With r²SCAN, we obtain for Hf2ON2 (Pnma) an incompressibility of 249 GPa.
With r²SCAN, we obtain for Bi2Si4O11 (P4_2/m) an incompressibility of 35 GPa.
With r2SCAN+rVV10, we obtain for Hg3Y2Na2 (P4/mmm) an incompressibility of 23 GPa.
Calculations on NaMg2Sc2Zr2N3 (P-3m1) with r²SCAN yield an incompressibility of 79 GPa.
With r²SCAN, we obtain for AlNi7 (Fm-3m) an incompressibility of 195 GPa.
With GGA-PBEsol, we obtain for NiCa2Si3 (Fmmm) an incompressibility of 76 GPa.
With r2SCAN+rVV10, we obtain for WYCa5O7F5 (P1) an incompressibility of 110 GPa.
Calculations on CuLu3SiSe7 (P6_3) with r²SCAN yield an incompressibility of 59 GPa.
With r²SCAN, we obtain for Ni3CoSb4 (Pmma) an incompressibility of 118 GPa.
Calculations on LiYF4 (I41/a) with r2SCAN+rVV10 yield an incompressibility of 91 GPa. Experiment gives it a bulk modulus of 80 GPa (equation-of-state fit to experimental data).
With r2SCAN+rVV10, we obtain for BiSr2I (I4_1/amd) an incompressibility of 26 GPa.
Calculations on GaCuO2 (Pna2_1) with r2SCAN+rVV10 yield an incompressibility of 111 GPa. Experiment gives GaCuO2 (delafossite, R-3m) a bulk modulus of 202 GPa (powder).
With r²SCAN, we obtain for Pt5Ni3P3 (I4_1md) an incompressibility of 217 GPa.
With r²SCAN, we obtain for Th3As5S (C2/m) an incompressibility of 94 GPa.
With r²SCAN, we obtain for Al5GaO9 (P-3) an incompressibility of 253 GPa.
Calculations on Al2Co3Fe (P-3m1) with r²SCAN yield an incompressibility of 192 GPa.
Calculations on YLa2O3 (P-3m1) with r²SCAN yield an incompressibility of 135 GPa.
Calculations on Nb2O5 (P21212) with r²SCAN yield an incompressibility of 138 GPa.
With r²SCAN, we obtain for TlCdZr12C6Te4 (Amm2) an incompressibility of 127 GPa.
With r2SCAN+rVV10, we obtain for MnSn4O24P5 (P1) an incompressibility of 54 GPa.
With DFT-LDA, we obtain for Ba25Ra7O32 (Pm-3m) an incompressibility of 84 GPa.
With GGA-PBEsol, we obtain for Zr12Na3C8O8 (R-3m) an incompressibility of 133 GPa.
Calculations on Rh12InSb10Se13 (P3) with r2SCAN+rVV10 yield an incompressibility of 128 GPa.
With r²SCAN, we obtain for ThPbI6 (P-31c) an incompressibility of 6 GPa.